Compound & Space group & System & Theory & Remark & Result & experiment \\
\hline
K & Im-3m & - & MACE-MPA-0 (machine-learned potential) & - & volume per atom 75 Å³ per atom & volume = 72.23 Å³/atom (78 K, diffraction) \\
VReS4 & Cm & at 4 GPa & PBEsol+DMFT & - & maximum dynamically screened moment of a d shell in the paramagnetic state 0.097 μ_B; maximum equal-time d-shell moment 1.749 μ_B; mass enhancement m*/m 1.059 & - \\
CaSiF6 & R-3 & +2% strain applied along the [0001] axis & r²SCAN & doubtful: it relaxed to a cell whose proportions differ from the given one's by over 8% & strong-absorption onset (α = 10 μm⁻¹) 9.873 eV; spectral reflectance at 589 nm 2.483 %; refractive index at 589 nm 1.374; k (589 nm) 0.000; refractive index at 193 nm 1.435; k (193 nm) 0.000 & - \\
Ni3GeS4 & Fmm2 & - & r²SCAN & - & a 7.193 Å; lattice parameter b 7.203 Å; unit-cell edge length c 10.25 Å; volumetric mass density 4.714 g/cm³; average nearest-neighbour interatomic distance 2.195 Å & - \\
Li2GeTe3 & P1 & - & WC & doubtful: it includes the strain energy of another functional's geometry & energy difference ΔE with respect to the Imm2 ordered configuration -23.51 meV atom⁻¹ & - \\
TePCl & P3m1 & - & LDA & - & electron effective mass 0.18 m0 & - \\
Sn5Ge3O8 & I4mm & keeping the Pb5Ge3O8 lattice & mBJ & - & strong-absorption onset (α = 10 μm⁻¹) 3.010 eV; spectral reflectance at 589 nm 20.52 %; refractive index at 589 nm 2.656; k (589 nm) 0.008; refractive index at 193 nm 1.379; k (193 nm) 1.292 & - \\
Na2TiWN4 & I-4 & - & WC & - & volume per atom 15 Å³ per atom & - \\
SrPtZn4 & P-6m2 & - & PBEsol+SOC & - & electronic DOS in a window of about ±0.2 eV centered on the Fermi energy 0.518 states/eV per atom & - \\
Ca2IrZnC & P4/mmm & at 5 GPa & r²SCAN & - & volume per atom 19 Å³ per atom & - \\
PbBiSe2F & P4/nmm & - & HSE06 & - & strong-absorption onset (α = 10 μm⁻¹) 1.558 eV; spectral reflectance at 589 nm 39.04 %; refractive index at 589 nm 3.685; k (589 nm) 1.493; refractive index at 193 nm 1.499; k (193 nm) 2.003 & - \\
hexagonal Pd2Si & - & (10-10)-plane biaxial strain: -2% & PET-OMAD-S (machine-learned potential) & - & volume per atom 14 Å³ per atom & unstrained Pd2Si (P-62m): volume = 13.94 Å³/atom (diffraction) \\